Task: estimate the PET-OMat-S (machine-learned potential) result for AlBiFe2O6 in R3 (uniaxially strained by +1.5% along [0001]).
Answer: cell volume per atom 11.5 Å³/atom

Q: What does DFT-PBE give for Al2GaInMg2O8 in Pm?
A: The cell volume per atom is 11.0 Å³/atom.

Q: What does DFT-r2SCAN give for CsCl-type CdSm?
A: The cell volume per atom is 29.2 Å³/atom.
As measured, CdSm (Pm-3m) has a volume of 27.44 Å³/atom (diffraction).

Q: What does PBE+SOC give for delta-tungsten mononitride in P-6m2 (+1.6% biaxial strain parallel to (0001))?
A: The DOS near EF (about ±0.2 eV) is 0.536 states/eV per atom and the mean carrier speed at the Fermi energy is 6.383 10⁵ m/s.